When a Ta atom occupying a Ge lattice site in alpha-PbO2-type germanium(IV) oxide (#60) (25% Ta) is calculated with HSE06 hybrid DFT, the computed widest gap near the Fermi level is 3.994 eV and the computed gap between filled and empty levels is 0.000 eV. In the lab, undoped GeO2 (rutile, P42/mnm) shows a band gap of 4.68 eV (10 K, optical absorption).